Simulation summary

Compound  Symmetry  System  Theory  Remark  Result  experiment
MgZnAl4O8  Cm  +1.5% biaxial strain in the (001) plane  r2SCAN  -  E(ε) − E(0) 3.747 meV per atom; mean in-plane normal stress in the tension-positive convention 4.343 GPa  -
Mn2Nb2O7 (manganese niobium oxide)  #227  -  PBE+U  -  lattice parameter along the a axis 10.40 Å  -
Ge2PBr  -  2D sheet, -1.2% equibiaxial in-plane strain  r2SCAN  -  ionization potential 5.67 eV  -
RbNaSeO4  #164  -  PBEsol  doubtful  harmonic mean of the directional hole effective masses 4.662 m_e  -
Ti2ZrNbGe2Si6  #21  (010) biaxial strain, ε = +1.6%  PET-OMat-S (machine-learned potential)  -  V/N 15.9 Å^3/atom  -
TiS2  P-3m1  -  r²SCAN+rVV10  -  V/N 19.2 Å^3/atom  volume 18.96 Å³/atom (diffraction)
α-gallium(III) nitride  -  [0001] axis strained uniaxially by +1%  GFN1-xTB (tight binding)  -  E(ε) − E(0) 0.715 meV per atom; uniaxial stress σ (positive in tension) 1.774 GPa  -
orthorhombic perovskite BTO  -  at p = 5 GPa  HSE06  -  computed minimum direct band gap 3.485 eV  BaTiO3 (tetragonal, P4mm) at ambient pressure: smallest direct gap 3.13 eV (single crystal, 298 K, from k^2 extrapolation, optical absorption edge)
lithium hexafluoroarsenate  #148  (0001) biaxial strain, ε = +0.8%  r2SCAN  -  lattice constant c 12.98 Å; mean nearest-neighbour (NN) spacing 1.776 Å; min. As–1NN distance 1.743 Å; maximum first-shell bond length around arsenic 1.743 Å; ε⊥ (normal to the (0001) plane) -0.416 %  unstrained LiAsF6 (R-3): a = 5.016, c = 13.028 Å (powder XRD)
aluminium tantalate  #13  -  PBEsol  -  heat of formation -3.03 eV atom⁻¹  -
Pb3Si5C4  #156  -  SevenNet-l3i5 (machine-learned potential)  -  V/N 18.2 Å^3/atom  -
AsSbSeTe2  -  2D sheet  PBE  -  conduction band minimum below the vacuum level 4.28 eV  -
Chevrel phase Mo6InS8  -  (0001) biaxial strain, ε = -1.5%  PBEsol  -  ε⊥ (normal to the (0001) plane) 2.047 %  -
HfVN2 (hafnium vanadium nitride)  #187  (0001) biaxial strain, ε = +1.2%  PBEsol  without LO-TO splitting  maximum zone-center phonon frequency (no LO-TO splitting) 662 cm^-1  -
ordered Mg0.2Hg0.8S  #82  [110] axis strained uniaxially by +3%  HSE06  -  computed minimum direct band gap 1.104 eV  -
SnPtSe4 (tin platinum selenide)  #164  -  LDA  -  density of states N(E) averaged over approximately EF ± 0.2 eV 0.199 states/eV per atom  -